First-principles data

formula & symmetry & case & measured & theory & result \\
\hline
beta-MoO3 & P21/c & - & - & r²SCAN+U & B0 40 GPa \\
trigonal Sc2Bi2N & P-3m1, trigonal & - & - & r2SCAN & theoretical density 7.82 g/cm³; cohesive energy per atom 4.56 eV per atom; D(EF) 0.296 per eV per atom \\
orthorhombic LuAcS3 & Pnma, orthorhombic & - & - & r²SCAN+rVV10 & magnetic moment per atom 0.00 μ_B/atom \\
MgSnSe3 & Fddd & - & - & r²SCAN+rVV10 & calculated energy band gap 0.22 eV \\
trigonal TlSr2RhNb2O9 & P-3m1, trigonal & - & - & r2SCAN & average volume per atom 12.8 Å³ per atom \\
cubic VPt3 & Pm-3m, cubic & (111) slab, sites: 2 & - & RPA, on RPBE's structures & RPA adsorption energy of CO -1.09 eV \\
orthorhombic NiB (nickel monoboride) & Pnma, orthorhombic & - & NiB (Cmcm): volume = 8.02 Å³/atom (diffraction) & revTPSS & average volume per atom 7.8 Å³ per atom \\
monoclinic Cs12Ag5BiAuTa5Te20Se4 & C2, monoclinic & - & - & r2SCAN & G-modulus 6 GPa; Young's modulus of elasticity 14 GPa \\
Au8Ge5P11 & P1 & - & - & r2SCAN & B0 90 GPa \\
monoclinic Ti5N6 & C2/m, monoclinic & - & - & r2SCAN & mean specific surface energy of the Wulff polyhedron 1.26 J/m2; Wulff area fraction of the main facet family 54 %; Wulff shape flatness 1.09; particle elongation (Gibbs–Wulff construction) 1; sphericity of the equilibrium crystal shape 0.83; formation energy of a 5-nanometer particle -1.646 eV per atom \\
monoclinic Ca7Ag24PdF48 & Cm, monoclinic & - & - & r2SCAN & theoretical density 5.10 g/cm³; cohesive energy per atom 3.59 eV per atom; D(EF) 0.147 per eV per atom \\
monoclinic La3GaHf5Se3S10 & C2/m, monoclinic & - & - & PBEsol & G-modulus 22 GPa; Young's modulus of elasticity 58 GPa \\
orthorhombic HfZrO4 (HZO) & P212121, orthorhombic & - & - & r2SCAN & formation enthalpy -3.76 eV per atom \\
HfPo2 & P-3m1 & - & - & r²SCAN+rVV10 & average volume per atom 33.1 Å³ per atom \\
trigonal LiBaThZnSi2 & P3m1, trigonal & - & - & r2SCAN & theoretical density 5.69 g/cm³; energy relative to competing phases 64 meV per atom; cohesive energy per atom 3.88 eV per atom; D(EF) 0.42 per eV per atom \\
GaRh2O6 & P42/mnm & - & - & r2SCAN & magnetic moment per atom 0.00 μ_B/atom \\
orthorhombic CaSi2B2O8 & Pnma, orthorhombic & - & - & DD-RSH-CAM & calculated energy band gap 10.20 eV \\
rhombohedral Y2Al2Si2As & R-3m, rhombohedral & (01-15) slab & - & r²SCAN+rVV10 & work function 3.47 eV \\
cubic MgAuAl & F-43m, cubic & - & - & r2SCAN & G-modulus 29 GPa; Young's modulus of elasticity 78 GPa \\
Sr21Sm2O24 & P2/m & elements: metals & - & r2SCAN & lowest antisite pair formation energy 0.10 eV \\
trigonal NaLi11Cu5AuSn6 & P3m1, trigonal & - & - & r²SCAN+rVV10 & average volume per atom 15.8 Å³ per atom \\
tetragonal Zr2SiAsSeS & P-4m2, tetragonal & - & - & r2SCAN & average volume per atom 18.4 Å³ per atom \\
monoclinic RbBaHf6N9 & C2, monoclinic & - & - & r2SCAN & G-modulus 67 GPa; Young's modulus of elasticity 174 GPa \\
rhombohedral RaBON & R-3c, rhombohedral & - & - & r²SCAN+D4 & B0 75 GPa \\
monoclinic Nb7MoN12 & Pm, monoclinic & - & - & r2SCAN & formation enthalpy -1.05 eV per atom \\
GdSb11As12Te36 & Cm & - & - & r²SCAN+rVV10 & average volume per atom 31.6 Å³ per atom \\
rhombohedral Cu2MgTe2 & R-3m, rhombohedral & - & - & HSE06 & calculated energy band gap 1.60 eV \\
CrB-type yttrium monosilicide & Cmcm, orthorhombic & - & - & PBEsol & B0 96 GPa \\
monoclinic ZnBe4Se5 & P21, monoclinic & - & - & r2SCAN & ε∞ (r2SCAN) 5.76 \\
triclinic Al15Ti8IrO40 & P1, triclinic & - & - & HSE06 & calculated energy band gap 2.69 eV \\
tetragonal AgCu2SbS4 & I-4, tetragonal & - & - & HSE06+D3 & calculated minimum direct band gap 0.85 eV; calculated energy gap including spin-orbit interaction 0.83 eV; theoretical density 5.00 g/cm³; energy relative to competing phases 24 meV per atom \\
orthorhombic lanthanum tantalate & - & - & - & r2SCAN & theoretical density 7.77 g/cm³; cohesive energy per atom 7.37 eV per atom \\